antiperovskite InLa₃N by r2SCAN+rVV10 => volume per atom 26.8 Å³/atom [observed: volume = 26.96 Å³/atom (diffraction)]